Nb2RhCo2(100) surface (P4/mbm), film 13.5 angstroms in thickness | r2SCAN | surface energy σ 2.87 J/m^2
CsZnAs(11-20) surface (P-6m2), film 4.2 angstroms in thickness | PBEsol+D3 (remark: doubtful: it includes the strain energy of another functional's geometry) | surface energy σ 0.54 J/m^2
orthorhombic germanium(II) sulfide (Pnma), 2D sheet, layer count 2 | MS2 | ionisation energy 5.04 eV; vs measured: GeS (orthorhombic layered, Pnma): ionisation energy 5.74 eV (XPS)
TiTaMo2 (P4mm) | r2SCAN | volume 16.4 Å³ per atom
MoPt2Cu (P4/mmm), substitutional Re impurity at the Mo site (Re_Mo), 1/8 substitution | r2SCAN | a 2.762 Å | lattice parameter c 7.478 Å | avg. dopant–NN distance (12 neighbors) 2.737 Å | volumetric strain based on volume per atom -0.178 %
Na4CdAs2 (R-3m), substitutional Sn impurity at the As site (Sn_As), 1/14 substitution | HSE06 | net magnetic moment of the simulation cell (spin only) 1 μB | maximum local spin moment 0.274 μB
TiAuAl (I4mm), substitutional Pb impurity at the Al site (Pb_Al), 1/9 substitution | AM05 | density of states N(E) averaged over approximately EF ± 0.4 eV 0.632 states/eV per atom
Mg2Zn4Se3Te3 (Cm), neutral antisite Te on the Se sublattice (Te_Se) (site 3 of 3), 36-atom supercell | HSE06 | average outward displacement of the defect's nearest neighbors 0.140 Å | maximum change in position of a host atom 0.197 Å
Ca3LaAu4 (Im-3m) | r²SCAN+SOC | density of states N(E) averaged over approximately EF ± 0.4 eV 0.598 states/eV per atom
Cd8TeSe4S3 (Cm) | r2SCAN | calculated E_gap 1.06 eV
MgCdHg2Te4 (P-42m), substitutional Ga impurity at the Cd site (Ga_Cd), 1/4 substitution | rSCAN (remark: doubtful: it includes the strain energy of another functional's geometry) | substitution energy E_sub 1.10 eV
Ti2Nb5Mo(100) surface (I4/mmm), film 4.6 angstroms in thickness | SOGGA (remark: doubtful: it includes the strain energy of another functional's geometry) | surface energy σ 2.36 J/m^2